Computed values

Q: What does DFT-LDA give for Hg1 Lu1 Sn1 (F-43m)?
A: The density of states within about 0.2 eV of the Fermi level is 0.598 states/eV per atom, the mean Fermi velocity is 6.011 10⁵ m/s, the shear modulus (Hill average) is 2.57 GPa, the Young's modulus (Hill average) is 7.61 GPa, the elastic constant C11 is 75.75 GPa and the elastic constant C12 is 67.95 GPa.

Q: What does DFT (r2SCAN) give for Al1 Ti1 (I41/amd) (remark: doubtful: the average over energy may be far from the value at the Fermi level itself, and can even change the other way)?
A: The density of states within about 0.2 eV of the Fermi level is 0.501 states/eV per atom.

Q: What does DFT (PBEsol) give for NbRu2 (I4/mmm)?
A: The density of states within about 0.2 eV of the Fermi level is 0.828 states/eV per atom, the mean Fermi velocity is 4.298 10⁵ m/s, the shear modulus (Hill average) is 74.59 GPa, the Young's modulus (Hill average) is 204.7 GPa, the elastic constant C11 is 502.0 GPa and the elastic constant C12 is 118.2 GPa.

Task: estimate the DFT (PBEsol) result for In3 La1 (Pm-3m) (+1.5% uniaxial strain along [110]).
Answer: density of states within about 0.2 eV of the Fermi level 0.526 states/eV per atom, Drude plasma energy (mean over directions) 5.748 eV, resistivity times mean free path, ρλ (mean over directions) 12.27 10⁻¹⁶ Ω m², energy relative to the unstrained cell 1.605 meV/atom and uniaxial stress, positive in tension 1.281 GPa

Q: What does DFT (r2SCAN) give for Cr (Im-3m) (at 6 GPa)?
A: The density of states within about 0.2 eV of the Fermi level is 0.605 states/eV per atom and the mean Fermi velocity is 5.795 10⁵ m/s.

Task: estimate the RPBE result for Ir1 Pt1 Si2 (P4/mmm).
Answer: density of states within about 0.2 eV of the Fermi level 0.663 states/eV per atom and mean Fermi velocity 5.574 10⁵ m/s

Q: What does DFT (r2SCAN) give for C1 N3 Zr4 (P4/mmm)?
A: The density of states within about 0.2 eV of the Fermi level is 0.309 states/eV per atom.

Q: What does DFT (r2SCAN) give for rhombohedral Sb (R-3m) (at 0.5 GPa) (remark: doubtful)?
A: The density of states within about 0.2 eV of the Fermi level is 0.089 states/eV per atom.

Q: What does vdW-DF-C09 give for ordered Ta0.5Nb0.5P (P-6m2)?
A: The density of states within about 0.2 eV of the Fermi level is 0.180 states/eV per atom and the mean Fermi velocity is 3.501 10⁵ m/s.

Task: estimate the DFT (r2SCAN) result for γ-CuTi-type ZrAg.
Answer: density of states within about 0.2 eV of the Fermi level 0.543 states/eV per atom, mean Fermi velocity 4.849 10⁵ m/s, Drude plasma energy (mean over directions) 4.517 eV, Drude plasma energy (in the basal plane) 4.673 eV, Drude plasma energy (along c) 4.186 eV and resistivity times mean free path, ρλ (mean over directions) 13.22 10⁻¹⁶ Ω m²

Task: estimate the DFT (PBEsol) result for Cu2 In1 Sc1 (Fm-3m) (on the lattice of TiCu2In).
Answer: density of states within about 0.2 eV of the Fermi level 0.341 states/eV per atom, mean Fermi velocity 6.059 10⁵ m/s, shear modulus (Hill average) 65.41 GPa, Young's modulus (Hill average) 171.8 GPa, elastic constant C11 198.2 GPa and elastic constant C12 131.4 GPa

Task: estimate the DFT (PBE) result for Cu1 Rh1 Ti2 (P4mm) (remark: doubtful: the average over energy may be far from the value at the Fermi level itself, and can even change the other way).
Answer: density of states within about 0.2 eV of the Fermi level 0.834 states/eV per atom

Q: What does DFT (r2SCAN) give for Ag (remark: doubtful)?
A: The density of states within about 0.2 eV of the Fermi level is 0.258 states/eV per atom.

Q: What does DFT-LDA give for Ag1 Ir3 (P4/mmm)?
A: The density of states within about 0.2 eV of the Fermi level is 0.720 states/eV per atom and the mean Fermi velocity is 5.343 10⁵ m/s.

Q: What does WC give for fcc ScH2?
A: The density of states within about 0.2 eV of the Fermi level is 0.235 states/eV per atom and the mean Fermi velocity is 5.618 10⁵ m/s.

Q: What does DFT (r2SCAN) give for rock salt ZrN (Fm-3m)?
A: The density of states within about 0.2 eV of the Fermi level is 0.324 states/eV per atom, the mean Fermi velocity is 10.47 10⁵ m/s, the Drude plasma energy (mean over directions) is 8.919 eV and the resistivity times mean free path, ρλ (mean over directions) is 6.652 10⁻¹⁶ Ω m².
When ZrN (Fm-3m) is measured, the plasma energy is 8.07 eV (film, 295 K, Drude-Lorentz fit to published optical spectra).

Task: estimate the DFT (PBEsol) result for alpha-Mg.
Answer: density of states within about 0.2 eV of the Fermi level 0.376 states/eV per atom, mean Fermi velocity 9.939 10⁵ m/s, shear modulus (Hill average) 20.06 GPa, Young's modulus (Hill average) 51.17 GPa, elastic constant C11 65.70 GPa and elastic constant C12 27.30 GPa
In the lab, it shows a shear modulus of 17.2 GPa (293 K), a Young's modulus of 45 GPa (hexagonal), a C11 of 59.7 GPa (experimental value quoted from the AIP Handbook) and a C12 of 25.94 GPa (hcp).

Q: What does DFT (PBEsol) give for Li (Im-3m)?
A: The density of states within about 0.2 eV of the Fermi level is 0.483 states/eV per atom, the mean Fermi velocity is 8.310 10⁵ m/s, the shear modulus (Hill average) is 4.17 GPa, the Young's modulus (Hill average) is 11.33 GPa, the elastic constant C11 is 14.43 GPa and the elastic constant C12 is 12.90 GPa.
Experimentally, it has a shear modulus of 4.2 GPa (β (bcc, A2)), a Young's modulus of 11.7 GPa (bcc), a C11 of 13.5 GPa (cubic, single crystal, 298 K, adiabatic) and a C12 of 11.44 GPa (bcc, single crystal, 298 K).

Task: estimate the DFT (PBE) result for C1 Ge2 Si1 (P-4m2) (-1.5% biaxial strain in the (001) plane).
Answer: density of states within about 0.2 eV of the Fermi level 0.074 states/eV per atom, energy relative to the unstrained cell 4.920 meV/atom and mean in-plane stress, positive in tension -3.101 GPa

Task: estimate the AM05+SOC result for C1 Ta1 Ti1 (P3m1).
Answer: density of states within about 0.2 eV of the Fermi level 0.955 states/eV per atom and mean Fermi velocity 2.685 10⁵ m/s

Q: What does optB86b-vdW give for Cu?
A: The density of states within about 0.2 eV of the Fermi level is 0.296 states/eV per atom, the mean Fermi velocity is 11.07 10⁵ m/s, the Drude plasma energy (mean over directions) is 9.064 eV and the resistivity times mean free path, ρλ (mean over directions) is 6.653 10⁻¹⁶ Ω m².
As measured, Cu (Fm-3m) has a plasma energy of 9.3 eV (optical constants).

Q: What does DFT (PBE) give for Ag2 Ta1 Ti1 (P-6m2) (on the lattice of TiTaCu2)?
A: The density of states within about 0.2 eV of the Fermi level is 0.977 states/eV per atom.

Task: estimate the DFT-LDA result for AlB2-type ScB2 (at 10 GPa).
Answer: density of states within about 0.2 eV of the Fermi level 0.296 states/eV per atom and mean Fermi velocity 6.151 10⁵ m/s

Q: What does DFT (r2SCAN) give for AlB2-type MgB2 (P6/mmm) (-2.4% biaxial strain in the (11-20) plane)?
A: The density of states within about 0.2 eV of the Fermi level is 0.214 states/eV per atom, the mean Fermi velocity is 8.871 10⁵ m/s, the Drude plasma energy (mean over directions) is 7.341 eV, the resistivity times mean free path, ρλ (mean over directions) is 8.816 10⁻¹⁶ Ω m², the energy relative to the unstrained cell is 14.22 meV/atom and the mean in-plane stress, positive in tension is -10.55 GPa.
In experiments on unstrained MgB2 (P6/mmm), the plasma energy is 6.3 eV (in the basal plane, 295 K, ellipsometry and reflectivity).

Q: What does DFT (r2SCAN) give for A15 Nb3Sn (+0.5% biaxial strain in the (001) plane)?
A: The density of states within about 0.2 eV of the Fermi level is 1.264 states/eV per atom, the energy relative to the unstrained cell is -1.983 meV/atom and the mean in-plane stress, positive in tension is 0.151 GPa.

Task: estimate the DFT (r2SCAN) result for N1 Ru1 Zr2 (P63/mmc).
Answer: density of states within about 0.2 eV of the Fermi level 0.347 states/eV per atom, shear modulus (Hill average) 87.58 GPa, Young's modulus (Hill average) 229.0 GPa, elastic constant C11 336.5 GPa, elastic constant C12 111.1 GPa and elastic constant C13 125.8 GPa

Task: estimate the DFT (r2SCAN) result for HfTiSi2 (P4/mmm).
Answer: density of states within about 0.2 eV of the Fermi level 0.239 states/eV per atom, mean Fermi velocity 3.618 10⁵ m/s, Drude plasma energy (mean over directions) 2.203 eV, Drude plasma energy (in the basal plane) 2.222 eV, Drude plasma energy (along c) 2.164 eV and resistivity times mean free path, ρλ (mean over directions) 42.32 10⁻¹⁶ Ω m²

Q: What does DFT (r2SCAN) give for beta-brass (CuZn) (Pm-3m)?
A: The density of states within about 0.2 eV of the Fermi level is 0.236 states/eV per atom and the mean Fermi velocity is 14.06 10⁵ m/s.

Task: estimate the DFT (r2SCAN) result for Ti2NbVN4 (Cmmm).
Answer: density of states within about 0.2 eV of the Fermi level 0.497 states/eV per atom

Q: What does PBEsol+SOC give for Ba (Im-3m) (at 3 GPa)?
A: The density of states within about 0.2 eV of the Fermi level is 1.313 states/eV per atom and the mean Fermi velocity is 4.131 10⁵ m/s.

Q: What does DFT-LDA give for IrCuAl2 (P4/mmm)?
A: The density of states within about 0.2 eV of the Fermi level is 0.257 states/eV per atom and the mean Fermi velocity is 7.367 10⁵ m/s.

Task: estimate the vdW-DF2 result for L12 TaCo3 (Pm-3m).
Answer: density of states within about 0.2 eV of the Fermi level 0.875 states/eV per atom and mean Fermi velocity 2.753 10⁵ m/s